First-principles data

C15 ZrFe2 (Fd-3m, No. 227) / HSE06+D3 / spin moment of Zr: 0.93 μB / spin moment of Fe: 2.95 μB; vs experimental value: ordered moment 0.32 μB (for Zr, opposite to the moments of iron, at 4.2 K, by polarised neutron diffraction, on a single crystal), ordered moment 2.11 μB (for Fe, leaving out a diffuse negative magnetisation, at 4.2 K, by polarised neutron diffraction, on a single crystal)
C15 ZrCo2 (Fd-3m, No. 227) / PBE+D3 / spin moment of Zr: 0.00 μB / spin moment of Co: 0.00 μB